{"compound": "ZnCaSr4", "space_group": "P4/mmm, no. 123", "system": "-3.6% equibiaxial strain in (001), other strain components zero", "method": "WC", "DOS near E_F (about ±0.2 eV) [states/eV per atom]": 1.108}
{"compound": "Hf2Cu2GeSiAs2", "space_group": "P-4m2", "method": "r²SCAN+SOC", "DOS near E_F (about ±0.2 eV) [states/eV per atom]": 0.154}
{"compound": "GaTaTiC", "space_group": "P-3m1, no. 164", "method": "WC", "DOS near E_F (about ±0.2 eV) [states/eV per atom]": 0.297}
{"compound": "Bi4Mn4CaBa", "space_group": "Pm, no. 6", "method": "HSE06 hybrid DFT", "remark": "not the ground state", "DOS near E_F (about ±0.2 eV) [states/eV per atom]": 0.275, "spin polarisation of the electronic states near the Fermi level [%]": 44.48, "maximum local spin moment [Bohr magnetons]": 4.281}
{"compound": "CrW2V5", "space_group": "I4/mmm, no. 139", "system": "under an applied pressure of 3 GPa", "method": "r2SCAN meta-GGA", "DOS near E_F (about ±0.2 eV) [states/eV per atom]": 1.078}
{"compound": "Hf3MgN4", "space_group": "I4/mmm, no. 139", "system": "+2.25% [001] uniaxial strain", "method": "r2SCAN meta-GGA", "DOS near E_F (about ±0.2 eV) [states/eV per atom]": 0.188, "uniaxial stress σ (positive in tension) [GPa]": 9.574}
{"compound": "TaMoCr2C2", "space_group": "Pm", "method": "GGA-PBEsol", "DOS near E_F (about ±0.2 eV) [states/eV per atom]": 0.745, "Voigt–Reuss–Hill shear modulus [GPa]": 149.2, "Young's modulus (Voigt–Reuss–Hill average) [GPa]": 382.3, "VRH Poisson's ratio": 0.281, "longitudinal sound velocity v_l (polycrystalline) [km s⁻¹]": 7.017, "transverse sound velocity v_t of the polycrystalline aggregate [km s⁻¹]": 3.873}
{"compound": "Cd3SnSe2Te2", "space_group": "R3m", "system": "on the lattice of Pb3SnSe2Te2", "method": "GGA-PBEsol", "DOS near E_F (about ±0.2 eV) [states/eV per atom]": 0.079}
{"compound": "CmS2", "space_group": "Fm-3m, no. 225", "method": "GGA-PBEsol", "DOS near E_F (about ±0.2 eV) [states/eV per atom]": 0.373, "average electron speed at the Fermi level [10⁵ m/s]": 4.541, "spin polarisation of the electronic states near the Fermi level [%]": 93.12, "maximum local spin moment [Bohr magnetons]": 6.346}
{"compound": "MgAg2Sn", "space_group": "P4/mmm", "method": "HSE06 hybrid DFT", "DOS near E_F (about ±0.2 eV) [states/eV per atom]": 0.256}
{"compound": "FeCo", "space_group": "Cmme, no. 67", "system": "shear strain of +3.38% between the [010] and [100] directions", "observed": "unstrained Fe0.5Co0.5 (alloy): ordered moment = 2.9 μB (for Fe, neutron diffraction)", "method": "DFT-LDA", "DOS near E_F (about ±0.2 eV) [states/eV per atom]": 1.294, "average electron speed at the Fermi level [10⁵ m/s]": 2.526, "spin polarisation of the electronic states near the Fermi level [%]": -49.84, "maximum local spin moment [Bohr magnetons]": 2.321}
{"compound": "PdAu", "space_group": "R-3m", "method": "WC", "DOS near E_F (about ±0.2 eV) [states/eV per atom]": 0.728, "average electron speed at the Fermi level [10⁵ m/s]": 4.725}
{"compound": "Ni3Pt4Mo", "space_group": "I4/mmm, no. 139", "system": "under an applied pressure of 4.5 GPa", "method": "GGA-PBEsol", "DOS near E_F (about ±0.2 eV) [states/eV per atom]": 1.321}
{"compound": "CeRu2As2", "space_group": "I4/mmm", "system": "+2% biaxial strain in the (001) plane", "method": "r2SCAN meta-GGA", "DOS near E_F (about ±0.2 eV) [states/eV per atom]": 1.666, "spin polarisation of the electronic states near the Fermi level [%]": 67.73, "maximum local spin moment [Bohr magnetons]": 0.585}
{"compound": "Al4Ni3Ru2W", "space_group": "P4mm, no. 99", "method": "MS0", "DOS near E_F (about ±0.2 eV) [states/eV per atom]": 0.576}
{"compound": "FeGaAl", "space_group": "P42/mmc", "method": "GGA-PBEsol", "remark": "not the ground state", "DOS near E_F (about ±0.2 eV) [states/eV per atom]": 0.717, "spin polarisation of the electronic states near the Fermi level [%]": -40.79, "Voigt–Reuss–Hill shear modulus [GPa]": 67.25, "Young's modulus (Voigt–Reuss–Hill average) [GPa]": 170.8, "C11 [GPa]": 234.3, "C12 [GPa]": -4.62}
{"compound": "CoFe5Mn2", "space_group": "P4mm, no. 99", "method": "r2SCAN meta-GGA", "DOS near E_F (about ±0.2 eV) [states/eV per atom]": 0.748, "spin polarisation of the electronic states near the Fermi level [%]": -48.87, "maximum local spin moment [Bohr magnetons]": 3.163}
{"compound": "BeSnPbSe3", "space_group": "I4mm, no. 107", "method": "GGA-PBEsol", "DOS near E_F (about ±0.2 eV) [states/eV per atom]": 0.103}
{"compound": "TiKTe2", "space_group": "R3m, no. 160", "system": "at the lattice parameters of KZrTe2", "method": "r2SCAN meta-GGA", "remark": "doubtful: the cells may be in different spin or electronic states, so their differences needn't come from the stated change", "DOS near E_F (about ±0.2 eV) [states/eV per atom]": 0.626, "average electron speed at the Fermi level [10⁵ m/s]": 0.982, "C11 [GPa]": 37.27, "C12 [GPa]": 27.77, "C13 [GPa]": 10.07, "C33 [GPa]": 54.55}
{"compound": "orthorhombic SnTi3", "system": "under an applied pressure of 8 GPa", "method": "OFR2", "DOS near E_F (about ±0.2 eV) [states/eV per atom]": 0.869}
{"compound": "Mo2Ir", "space_group": "Cmcm", "system": "on the lattice of Fe2Ir", "method": "N12", "DOS near E_F (about ±0.2 eV) [states/eV per atom]": 0.696}
{"compound": "MnP-type ZrTe", "space_group": "Pnma", "method": "DFT-LDA", "DOS near E_F (about ±0.2 eV) [states/eV per atom]": 0.437}
{"compound": "Al2CoCu2", "space_group": "I4/mmm", "method": "vdW-DF", "DOS near E_F (about ±0.2 eV) [states/eV per atom]": 0.330, "spin polarisation of the electronic states near the Fermi level [%]": 10.79, "maximum local spin moment [Bohr magnetons]": 0.406}
{"compound": "La5N4As", "space_group": "Immm", "method": "r2SCAN meta-GGA", "DOS near E_F (about ±0.2 eV) [states/eV per atom]": 0.061}
{"compound": "GePb3", "space_group": "Pmmn, no. 59", "method": "HSE06 hybrid DFT", "DOS near E_F (about ±0.2 eV) [states/eV per atom]": 0.178}
{"compound": "PdSc2Si2", "space_group": "C2/m, no. 12", "method": "r2SCAN meta-GGA", "remark": "doubtful: the average over energy may be far from the value at the Fermi level itself, and can even change the other way", "DOS near E_F (about ±0.2 eV) [states/eV per atom]": 0.674}
{"compound": "In6ScCa", "space_group": "P4/mmm, no. 123", "method": "HSE06 hybrid DFT", "DOS near E_F (about ±0.2 eV) [states/eV per atom]": 0.427}
{"compound": "Mn2CoGe", "space_group": "P4/mmm", "system": "-1.5% biaxial strain in the (001) plane", "method": "HSE12", "remark": "doubtful: it relaxed to a cell whose proportions differ from the given one's by over 8%", "DOS near E_F (about ±0.2 eV) [states/eV per atom]": 0.204, "spin polarisation of the electronic states near the Fermi level [%]": 12.39, "maximum local spin moment [Bohr magnetons]": 4.321, "strain energy per atom [meV atom⁻¹]": 3.530, "average in-plane normal stress (+ tensile, − compressive) [GPa]": -2.486}
{"compound": "Y2Ag", "space_group": "P-62m", "system": "at 1 GPa", "method": "vdW-DF-cx", "DOS near E_F (about ±0.2 eV) [states/eV per atom]": 0.826}
{"compound": "CuAg2Li3", "space_group": "Amm2, no. 38", "method": "r2SCAN meta-GGA", "DOS near E_F (about ±0.2 eV) [states/eV per atom]": 0.295}
{"compound": "VMo4", "space_group": "I4/m, no. 87", "method": "TM", "DOS near E_F (about ±0.2 eV) [states/eV per atom]": 0.513}
{"compound": "gamma′-trinickel aluminide", "space_group": "Pm-3m, no. 221", "system": "+1% (001) biaxial strain", "observed": "unstrained Ni3Al (cubic Cu3Au type (L1_2), Pm-3m): ordered moment = 0.075 μB (for Ni, magnetisation)", "method": "OFR2", "DOS near E_F (about ±0.2 eV) [states/eV per atom]": 0.718, "average electron speed at the Fermi level [10⁵ m/s]": 2.708, "spin polarisation of the electronic states near the Fermi level [%]": -55.74, "maximum local spin moment [Bohr magnetons]": 0.292}